DFT results

At the r2SCAN level, PbTcO3 in C2221 shows a volume of 13.3 Å³/atom.

At the r2SCANh level, Cs2SiSb2 in Ibam shows a volume of 43.4 Å³/atom.

At the r2SCAN+D4 level, SiSbH in #164 shows a volume of 23.1 Å³/atom.

According to r2SCAN+rVV10, CsLiCdSe2 in I-4m2 has a volume of 28.0 Å³/atom.

According to r2SCAN+rVV10, CdZn₂Sn₃N₆ in #33 has a volume of 14.0 Å³/atom.

According to r2SCAN, Ta₅WAs₂ in #123 (no spin) has a volume of 16.9 Å³/atom.

At the r2SCAN level, Ti₃AgAu₂Al₃ in #63 shows a volume of 16.4 Å³/atom.

As measured, GaAsO4 (P3121) has a volume of 13.63 Å³/atom (293 K, diffraction). At the r2SCAN level, GaAsO₄ in #82 shows a volume of 16.2 Å³/atom.

According to r2SCAN, Ti₂HgO in #166 has a volume of 14.2 Å³/atom.

Experiment gives Lu2WO6 (P2/c) a volume of 11.96 Å³/atom (300 K, diffraction). At the r2SCAN level, Lu₂WO₆ in #136 shows a volume of 12.9 Å³/atom.

According to r2SCAN+rVV10, Pt2AsP3 in R-3 has a volume of 16.1 Å³/atom.

According to r2SCAN, Ba₁₃W₁₀O₃₉ in #166 has a volume of 14.1 Å³/atom.

According to r2SCAN, Pd7Tl in P4/mmm has a volume of 15.7 Å³/atom.

At the r2SCAN+rVV10 level, Ba₄Sr₃LaO₈ in #139 shows a volume of 19.0 Å³/atom.

At the r2SCAN level, KBa₂Pt₈ in #8 (no spin) shows a volume of 20.2 Å³/atom.

At the r2SCAN+rVV10 level, Zr15Zn2AlSb2 in R-3m shows a volume of 21.0 Å³/atom.

At the r2SCAN level, Co3Ge2 in R-3m shows a volume of 13.0 Å³/atom.

At the r2SCAN level, La₂Pd₃Ga₂ in #63 shows a volume of 21.2 Å³/atom.

At the HSE06 level, Rb₂PdS in #63 shows a volume of 28.3 Å³/atom.

According to r2SCAN+rVV10, TlPa₃O₈ in #164 has a volume of 14.8 Å³/atom.

At the r2SCAN level, Ta₂RuAu in #129 shows a volume of 16.8 Å³/atom.

At the r2SCAN level, TlAg₂Zn₂(AsO₄)₃ in #15 shows a volume of 12.6 Å³/atom.

At the r2SCAN+rVV10 level, Mg4N2S in R-3m shows a volume of 15.2 Å³/atom.

According to r2SCAN+rVV10, K₁₆Mg₁₅AlTe₁₆SCl₁₅ in #1 has a volume of 29.8 Å³/atom.